DFT results

Calculations on InAl$_{2}$P$_{3}$ in P3m1 (constrained to the InAl$_{2}$As$_{3}$ lattice) with PBE yield an isotropic shear modulus μ (Hill approximation) of 37.26 GPa, a Hill-averaged Young's modulus of 86.44 GPa, a c$_{11}$ of 96.04 GPa, a c$_{12}$ of 18.15 GPa and a c$_{13}$ of 12.12 GPa. With PBE, we obtain for BAlAsBi in P3m1 (remark: doubtful) an isotropic shear modulus μ (Hill approximation) of 43.77 GPa, a Hill-averaged Young's modulus of 107.6 GPa, a c$_{11}$ of 131.3 GPa, a c$_{12}$ of 39.39 GPa, a c$_{13}$ of 22.16 GPa and a c$_{33}$ of 165.4 GPa. Calculations on BiIn$_{2}$GaO$_{6}$ in R3 with PBE yield an isotropic shear modulus μ (Hill approximation) of 50.41 GPa, a Hill-averaged Young's modulus of 134.1 GPa, a c$_{11}$ of 234.0 GPa, a c$_{12}$ of 127.4 GPa and a c$_{13}$ of 79.82 GPa. With PBEsol, we obtain for CuInSSe in Pmm2 an isotropic shear modulus μ (Hill approximation) of 23.92 GPa, a Hill-averaged Young's modulus of 64.42 GPa, a polycrystalline Poisson's ratio ν (Hill average) of 0.347, a v$_{L}$ (polycrystal) of 4.360 km s⁻¹, a transverse sound velocity v$_{t}$ of the polycrystalline aggregate of 2.112 km s⁻¹ and a θ$_{D}$^el of 250.7 K. With PBE+D3, we obtain for ordered Cs$_{0.5}$Rb$_{0.5}$Cl in R$\bar{3}$m an isotropic shear modulus μ (Hill approximation) of 6.32 GPa, a Hill-averaged Young's modulus of 16.09 GPa, a c$_{11}$ of 19.68 GPa, a c$_{12}$ of 6.58 GPa and a c$_{13}$ of 9.06 GPa. With PBE, we obtain for sphalerite (ZnS) an isotropic shear modulus μ (Hill approximation) of 32.92 GPa, a Hill-averaged Young's modulus of 85.44 GPa, a c$_{11}$ of 97.55 GPa, a c$_{12}$ of 56.79 GPa and a c$_{44}$ of 45.40 GPa. Experiment gives ZnS (F-43m) a shear modulus of 32.3 GPa (sphalerite, isotropic polycrystal average), a Young's modulus of 74.5 GPa (zinc blende), a C11 of 98.1 GPa (zinc blende), a C12 of 62.7 GPa (zinc blende) and a C44 of 46.1 GPa (zincblende, 300 K). Calculations on CsBiZr2O6 in P4/mmm with MACE-MPA-0+D3(BJ) (machine-learned potential) yield an isotropic shear modulus μ (Hill approximation) of 40.51 GPa, a Hill-averaged Young's modulus of 111.8 GPa, a c$_{11}$ of 254.0 GPa, a c$_{12}$ of 99.58 GPa, a c$_{13}$ of 94.64 GPa and a c$_{33}$ of 325.1 GPa. Calculations on Cd$_{2}$HgS$_{3}$ in Imm2 with Stillinger-Weber (force field) yield an isotropic shear modulus μ (Hill approximation) of 35.19 GPa, a Hill-averaged Young's modulus of 89.09 GPa, a polycrystalline Poisson's ratio ν (Hill average) of 0.266, a v$_{L}$ (polycrystal) of 4.365 km s⁻¹, a transverse sound velocity v$_{t}$ of the polycrystalline aggregate of 2.466 km s⁻¹ and a θ$_{D}$^el of 279.5 K. Calculations on AsPSeTe$_{2}$ in R3m with PET-OMAD-S+D3(BJ) (machine-learned potential) yield an isotropic shear modulus μ (Hill approximation) of 25.55 GPa, a Hill-averaged Young's modulus of 66.48 GPa, a c$_{11}$ of 98.76 GPa, a c$_{12}$ of 35.46 GPa, a c$_{13}$ of 42.94 GPa and a c$_{33}$ of 67.06 GPa. With PET-OMat-S (machine-learned potential), we obtain for Sc$_{4}$Al$_{3}$Ru in Im$\bar{3}$m an isotropic shear modulus μ (Hill approximation) of 58.13 GPa, a Hill-averaged Young's modulus of 144.4 GPa, a c$_{11}$ of 128.5 GPa, a c$_{12}$ of 75.48 GPa, a c$_{44}$ of 97.66 GPa and a polycrystalline Poisson's ratio ν (Hill average) of 0.242. Calculations on Sc$_{2}$ZnSiO$_{6}$ in P2$_{1}$/c with rigid-ion Morse (force field) yield an isotropic shear modulus μ (Hill approximation) of 95.46 GPa, a Hill-averaged Young's modulus of 243.7 GPa, a polycrystalline Poisson's ratio ν (Hill average) of 0.276, a v$_{L}$ (polycrystal) of 8.119 km s⁻¹, a transverse sound velocity v$_{t}$ of the polycrystalline aggregate of 4.514 km s⁻¹ and a θ$_{D}$^el of 697.0 K. Calculations on GaP in R$\bar{3}$m with rSCAN yield an isotropic shear modulus μ (Hill approximation) of 55.90 GPa, a Hill-averaged Young's modulus of 137.1 GPa, a ΔE relative to the ZB phase of 149.3 meV/atom, a polycrystalline Poisson's ratio ν (Hill average) of 0.227 and a Vickers hardness (empirical model) of 8.441 GPa. In the lab, GaP (F-43m) shows a shear modulus of 56.5 GPa, a Young's modulus of 140 GPa and a Poisson's ratio of 0.31 (single crystal). In the lab, GaP (sphalerite, F-43m) shows a Vickers hardness of 940 kgf/mm² (50 g load, square pyramid). Calculations on Sn2Ge7Si in R3m with MACE-MPA-0 (machine-learned potential) yield an isotropic shear modulus μ (Hill approximation) of 28.95 GPa, a Hill-averaged Young's modulus of 75.35 GPa, a c$_{11}$ of 107.6 GPa, a c$_{12}$ of 44.76 GPa, a c$_{13}$ of 36.75 GPa and a c$_{33}$ of 117.3 GPa. With LDA, we obtain for NbAs in I4$_{1}$md an isotropic shear modulus μ (Hill approximation) of 98.01 GPa, a Hill-averaged Young's modulus of 250.0 GPa, a c$_{11}$ of 305.3 GPa, a c$_{12}$ of 162.1 GPa, a c$_{13}$ of 126.4 GPa and a c$_{33}$ of 248.2 GPa. With PET-OMAD-S (machine-learned potential), we obtain for TaVN$_{2}$ in P$\bar{6}$m2 an isotropic shear modulus μ (Hill approximation) of 215.4 GPa, a Hill-averaged Young's modulus of 525.1 GPa, a c$_{11}$ of 577.0 GPa, a c$_{12}$ of 159.4 GPa, a c$_{13}$ of 148.6 GPa and a c$_{33}$ of 749.6 GPa. Calculations on ordered CoSi$_{0.25}$Ge$_{0.75}$ in R3 with SevenNet-l3i5 (machine-learned potential) yield an isotropic shear modulus μ (Hill approximation) of 55.78 GPa, a Hill-averaged Young's modulus of 150.4 GPa, a c$_{11}$ of 259.0 GPa, a c$_{12}$ of 133.1 GPa, a c$_{13}$ of 106.3 GPa and a c$_{33}$ of 278.8 GPa. With MACE-MPA-0 (machine-learned potential), we obtain for ordered Sc$_{0.8}$In$_{0.2}$N in I4/m an isotropic shear modulus μ (Hill approximation) of 139.1 GPa, a Hill-averaged Young's modulus of 333.3 GPa, a c$_{11}$ of 356.3 GPa, a c$_{12}$ of 94.61 GPa, a c$_{13}$ of 101.3 GPa and a c$_{33}$ of 349.1 GPa. Calculations on Fe$_{2}$PtNi in Cmmm with MACE-MPA-0 (machine-learned potential) yield an isotropic shear modulus μ (Hill approximation) of 84.58 GPa and a Hill-averaged Young's modulus of 221.7 GPa. With MACE-MPA-0 (machine-learned potential), we obtain for In$_{3}$PSb$_{2}$ in Cmcm an isotropic shear modulus μ (Hill approximation) of 16.63 GPa, a Hill-averaged Young's modulus of 43.93 GPa, a polycrystalline Poisson's ratio ν (Hill average) of 0.321, a v$_{L}$ (polycrystal) of 3.117 km s⁻¹, a transverse sound velocity v$_{t}$ of the polycrystalline aggregate of 1.601 km s⁻¹ and a θ$_{D}$^el of 179.3 K. Calculations on Sc$_{6}$SnB$_{2}$Sb in P4/mmm with PET-OMAD-S (machine-learned potential) yield an isotropic shear modulus μ (Hill approximation) of 70.38 GPa, a Hill-averaged Young's modulus of 165.9 GPa, a c$_{11}$ of 204.3 GPa, a c$_{12}$ of 27.05 GPa, a c$_{13}$ of 26.77 GPa and a c$_{33}$ of 204.3 GPa. Calculations on ordered InP$_{0.5}$As$_{0.5}$ in P$\bar{4}$m2 with SevenNet-0 (machine-learned potential) yield an isotropic shear modulus μ (Hill approximation) of 22.10 GPa, a Hill-averaged Young's modulus of 57.80 GPa, a c$_{11}$ of 85.04 GPa, a c$_{12}$ of 32.12 GPa, a c$_{13}$ of 37.57 GPa and a c$_{33}$ of 68.30 GPa. Calculations on MnZnO$_{2}$ in Cm with PET-OMat-S (machine-learned potential) (remark: doubtful) yield an isotropic shear modulus μ (Hill approximation) of 32.58 GPa, a Hill-averaged Young's modulus of 89.16 GPa, a frequency of the highest optical mode at Γ in the computed cell of 501.4 cm^-1, a polycrystalline Poisson's ratio ν (Hill average) of 0.368, a v$_{L}$ (polycrystal) of 5.728 km s⁻¹ and a transverse sound velocity v$_{t}$ of the polycrystalline aggregate of 2.617 km s⁻¹. With PET-OMAD-S (machine-learned potential), we obtain for In$_{4}$GaAlSb$_{6}$ in P3m1 an isotropic shear modulus μ (Hill approximation) of 21.38 GPa, a Hill-averaged Young's modulus of 55.15 GPa, a c$_{11}$ of 73.18 GPa, a c$_{12}$ of 31.62 GPa, a c$_{13}$ of 24.21 GPa and a c$_{33}$ of 86.97 GPa. Calculations on HfSe$_{2}$ in P6$_{3}$/mmc with PBE+D3(BJ) yield an isotropic shear modulus μ (Hill approximation) of 18.74 GPa, a Hill-averaged Young's modulus of 48.64 GPa, an energy difference ΔE with respect to the octahedral 1T phase of 176.9 meV/atom and a polycrystalline Poisson's ratio ν (Hill average) of 0.298. Calculations on CdPt$_{7}$ in Fm$\bar{3}$m with PBEsol yield an isotropic shear modulus μ (Hill approximation) of 71.28 GPa, a Hill-averaged Young's modulus of 195.9 GPa, a c$_{11}$ of 328.9 GPa, a c$_{12}$ of 224.9 GPa and a c$_{44}$ of 88.08 GPa. Calculations on PtCo2NiB4 in Pm with MACE-MPA-0 (machine-learned potential) yield an isotropic shear modulus μ (Hill approximation) of 68.56 GPa, a Hill-averaged Young's modulus of 190.1 GPa, a polycrystalline Poisson's ratio ν (Hill average) of 0.387, a v$_{L}$ (polycrystal) of 6.106 km s⁻¹, a transverse sound velocity v$_{t}$ of the polycrystalline aggregate of 2.627 km s⁻¹ and a θ$_{D}$^el of 430.2 K. Calculations on ordered CuGa$_{0.25}$Al$_{1.75}$ in R3m with MACE-MPA-0 (machine-learned potential) yield an isotropic shear modulus μ (Hill approximation) of 47.67 GPa, a Hill-averaged Young's modulus of 122.7 GPa, a c$_{11}$ of 162.5 GPa, a c$_{12}$ of 64.44 GPa, a c$_{13}$ of 61.34 GPa and a c$_{33}$ of 166.5 GPa. With SevenNet-l3i5 (machine-learned potential), we obtain for Co in Fm-3m an isotropic shear modulus μ (Hill approximation) of 63.01 GPa, a Hill-averaged Young's modulus of 156.1 GPa, a c$_{11}$ of 131.8 GPa, a c$_{12}$ of 83.21 GPa, a c$_{44}$ of 116.8 GPa and a polycrystalline Poisson's ratio ν (Hill average) of 0.238. In the lab, Co (Fm-3m) shows a Young's modulus of 199.7 GPa (β (fcc), 298 K), a C11 of 225 GPa (298 K), a C12 of 160 GPa (298 K), a C44 of 92 GPa (298 K) and a Poisson's ratio of 0.337 (β (fcc), 298 K). In the lab, Co (P63/mmc) shows a shear modulus of 76.5 GPa. Calculations on NaSrSn$_{2}$O$_{6}$ in Cmmm with MACE-MPA-0 (machine-learned potential) yield an isotropic shear modulus μ (Hill approximation) of 58.59 GPa, a Hill-averaged Young's modulus of 148.2 GPa, a polycrystalline Poisson's ratio ν (Hill average) of 0.265, a v$_{L}$ (polycrystal) of 5.790 km s⁻¹, a transverse sound velocity v$_{t}$ of the polycrystalline aggregate of 3.276 km s⁻¹ and a θ$_{D}$^el of 455.5 K. With PET-OMAD-S (machine-learned potential), we obtain for ZrNb$_{7}$N$_{8}$ in Cmmm an isotropic shear modulus μ (Hill approximation) of 141.7 GPa, a Hill-averaged Young's modulus of 366.6 GPa, a polycrystalline Poisson's ratio ν (Hill average) of 0.294, a v$_{L}$ (polycrystal) of 7.634 km s⁻¹, a transverse sound velocity v$_{t}$ of the polycrystalline aggregate of 4.125 km s⁻¹ and a θ$_{D}$^el of 623.2 K. With LDA, we obtain for Rb$_{2}$Cs$_{2}$PCl in R$\bar{3}$m an isotropic shear modulus μ (Hill approximation) of 5.46 GPa, a Hill-averaged Young's modulus of 14.37 GPa, a c$_{11}$ of 25.10 GPa, a c$_{12}$ of 10.20 GPa, a c$_{13}$ of 9.61 GPa and a c$_{33}$ of 13.96 GPa. With PBEsol, we obtain for CsGaF$_{4}$ in I$\bar{4}$m2 an isotropic shear modulus μ (Hill approximation) of 6.15 GPa, a Hill-averaged Young's modulus of 16.39 GPa, a c$_{11}$ of 31.25 GPa, a c$_{12}$ of 8.39 GPa and a c$_{13}$ of 11.65 GPa.